formula; space group; case; theory; remark; result; lab value
ordered Hf0.5Zr0.5O2; No. 4; (100) face, 15.1 Å thick film; PBEsol; -; electron affinity χ 3.8 eV; -
B2 iron monoaluminide; -; point defect Sn_Al, 1/16 substitution; PBE; -; "average DOS within approximately ±0.4 eV of the Fermi level 1.067 states/eV per atom; spin polarisation of the electronic states near the Fermi level -60.79 %; total spin moment m_s of the cell 10.06 μ_B; maximum local spin moment 0.875 μ_B"; -
ScInGaAlO6; No. 146; -; PBE; -; volume 11 Å³ per atom; -
beta-GaSe; P63/mmc; Bi substituting for Se, 6.25% Bi; PBE+D3(BJ); -; "unit cell dimension a 3.789 Å; lattice constant c 16.04 Å; mean dopant–neighbour distance over the 3 closest atoms 2.716 Å; relative change in volume per atom 1.525 %"; -
ordered InSe0.5S0.5; No. 8; 2D sheet, 2-layer; HSE06@PBE; doubtful; ionisation energy 6.0 eV; -
LaCu2InO4; No. 2; -; r2SCAN; -; "unit cell dimension a 3.594 Å; length of lattice vector b 6.067 Å; lattice constant c 6.208 Å"; -
palladium; No. 225; (001) face, 7.9 Å thick film; PBE; -; average DOS within approximately ±0.2 eV of the Fermi level 2.208 states/eV per atom; -
Ga6TeSe5; -; 2D sheet; AM05; doubtful; electron affinity χ 3.3 eV; -
Sr2GaVO6; No. 225; -; PBEsol; -; static dielectric constant ε_0 59; -
CaI2; Pnnm; (001) surface, 4.5 Å film; HSE06@PBE; -; ionisation energy 7.4 eV; -
3R-WS2; R3m; -; PET-MAD-S 1.6+D3(BJ) (machine-learned potential); -; volume 18 Å³ per atom; volume = 17.74 Å³/atom (diffraction)
Sr2HfTiO6; No. 225; -; PBE; -; B_0 166 GPa; -
ScBi2AlO6; No. 146; neutral point defect V_Bi (site 2 of 2), 30-atom supercell, referenced to the pure elements; PBEsol; doubtful; energy of formation 5.8 eV; -
TaMoS2Se2; No. 187; neutral point defect V_Ta, biaxial ε_∥ = -3%, (0001) plane in the ordered lattice's basis, cell size 24 atoms; PBE; -; average DOS within approximately ±0.4 eV of the Fermi level 0.228 states/eV per atom; -
K2Pb2PSb; No. 156; (11-20) face, 4.4 Å thick film; HSE06@PBE; -; theoretical minimum direct energy gap 1.372 eV; -
Mo3CrN4; P-6m2; (11-20) surface, 5.6 Å film; r2SCAN; doubtful; work function 4.3 eV; -